Calculated properties

AlBa2Ni2 in Fdd2 by PBE → largest spin moment on one atom 0.000 μB
Co11O16Zn in P-4m2 by PBE+U → largest spin moment on one atom 2.650 μB
NaCu2VF7 in C2/m by r2SCAN → largest spin moment on one atom 1.860 μB
FeMn3O7Si in P63 by r2SCAN → largest spin moment on one atom 4.360 μB
CdFe2O4 in I41/amd, +1.5% [110]/[001] shear strain by r2SCAN → largest spin moment on one atom 4.081 μB, energy relative to the unstrained cell 0.602 meV/atom, shear stress 1.055 GPa
Cl2Fe in C2/m, +1.5% isotropic strain within the (001) plane by rev-vdW-DF2 (remark: not the ground state) → largest spin moment on one atom 3.453 μB, energy relative to the unstrained cell 2.167 meV/atom, mean in-plane stress, positive in tension 1.231 GPa [lab value: unstrained Cl2Fe (hexagonal, R-3m): ordered moment = 4.4 μB (for Fe, neutron diffraction)]
trigonal FeO4P by HSE06 (remark: not the ground state) → largest spin moment on one atom 4.207 μB [lab value: FeO4P (Pnma): ordered moment = 4.15 μB (for Fe, at 2 K, by neutron diffraction, on a powder)]
Fe2K2O7Sn2 in P-1 by r2SCAN → largest spin moment on one atom 3.950 μB
FeNbO4 in Cmmm, spins alternating (001) planes by LDA → largest spin moment on one atom 3.688 μB, energy relative to the ferromagnetic start -138.9 meV per Fe atom
trirutile O6Ta2V, ferromagnetic order by LDA (VWN) → largest spin moment on one atom 1.896 μB
SmTe in P63/mmc, started as wurtzite by LDA → largest spin moment on one atom 5.598 μB, energy relative to the rocksalt structure 274.3 meV/atom
CdCu2O6Sn3 in P4mm, -2.25% (001) biaxial strain, out-of-plane dimension fixed by PBE+D3(BJ) (remark: doubtful) → largest spin moment on one atom 0.140 μB
KS2Ti in R-3m by HSEsol → largest spin moment on one atom 0.900 μB
Na3NiSb2 in Ibam by PBE → largest spin moment on one atom 0.000 μB
CuMgO2 in P-6m2 by PBE+D3(BJ) → largest spin moment on one atom 0.212 μB
CCrNTi in R3m, -3% isotropic strain within the (0001) plane by optB88-vdW (remark: doubtful) → largest spin moment on one atom 0.951 μB